Simulation summary

## Al1 Au6 Ba2 Si1 (Immm)
r²SCAN results
occupation n_5p per Ba atom: 6.0
barycentre of the filled part of the Ba 5p band referenced to the Fermi energy: -14.16 eV
occupation n_5d per Au atom: 9.7
barycentre of the filled part of the Au 5d band referenced to the Fermi energy: -4.77 eV
occupation n_3p per Al atom: 2.9
barycentre of the filled part of the Al 3p band referenced to the Fermi energy: -3.26 eV

## α-SrAl2O4
HSE results
calculated bandgap: 5.95 eV
experiment: optical gap 6.5 eV (onset of fundamental absorption in VUV spectra)

## Ba2 Pt4 Sb3 Sr1 (P-4m2)
r2SCAN+rVV10 results
DOS at the Fermi level: 0.42 per eV per atom

## Sr4AgN (P21/c)
r²SCAN results
cell volume per atom: 36.2 Å³ per atom

## C14H17ClN2O3 (P-1)
r2SCAN+rVV10 shifted to the HSE06 gap results
refractive index in the long-wavelength limit: 1.82
ε_∞: 3.32
589 nm refractive index: 1.95
double refraction at long wavelengths: 0.550
optical anisotropy Δn (589 nm): 0.796
photon energy at which the direct absorption coefficient reaches 1 μm⁻¹: 2.84 eV

## Cu1 O4 Y2 (Cmce)
r²SCAN results
remark: elastically unstable
ρ: 5.80 g cm⁻³

## Ge3 La4 Si1 (Pmm2)
r²SCAN results
spontaneous magnetization: 0.001 T
electron spin polarisation at ε_F: 0.0 %

## Ca1 Cs1 O9 P3 (Pnma)
r²SCAN results
minimum phosphorus–oxygen bond distance d_min: 1.47 Å
minimum calcium–oxygen bond distance d_min: 2.28 Å
minimum cesium–oxygen bond distance d_min: 3.16 Å

## Bi4 Cs1 F13 (I-4)
HSE results
calculated direct band gap: 6.69 eV
calculated E_g^SOC: 5.74 eV
calculated lowest direct bandgap including spin-orbit interaction: 5.94 eV

## SnGeF6 (C2/c)
r2SCAN shifted to the HSE06 gap results
refractive index in the long-wavelength limit: 1.63
ε_∞: 2.65
589 nm refractive index: 1.65
double refraction at long wavelengths: 0.019
optical anisotropy Δn (589 nm): 0.022
V_d: 38

## Au2 In1 Mg2 Sr1 (P-3m1)
r²SCAN results
formation energy from the elements: -0.57 eV atom⁻¹

## As3 Ge2 Sc6 Te1 (C2/m)
r²SCAN results
plasma energy: 2.78 eV
root-mean-square Fermi velocity: 4.72 ×10⁵ m/s
electrical resistivity times electron MFP: 32.5 ×10⁻¹⁶ Ω m²
smallest principal plasma frequency: 2.38 eV
Drude plasma energy (maximum over directions): 3.34 eV
ρ × λ (best axis): 21.9 ×10⁻¹⁶ Ω m²

## NiSb2O6 (P42/mnm)
r2SCAN+U results
spacing between the uppermost valence band and the next one of like spin: 0.00 eV

## F5 O2 Zr1 (Cmmm)
r2SCAN+rVV10 results
⟨q_Bader⟩(Zr): 2.89 e
⟨q_Bader⟩(O): 0.29 e
⟨q_Bader⟩(F): -0.69 e

## Sr2UVS6 (P-1)
r²SCAN results
m* of holes at 10° from the normal to (100): 1.1 m₀
hole effective mass along a direction 16° from [01−1]: 1.4 m₀
hole effective mass along a direction 13° from [011]: 3.8 m₀

## Pt1 Se4 Y5 (I4/mmm)
r²SCAN results
partial DOS of Y 4d states at E_F per eV and Y atom: 0.77
partial DOS of Pt 5d states at E_F per eV and Pt atom: 0.14
partial DOS of Se 4p states at E_F per eV and Se atom: 0.067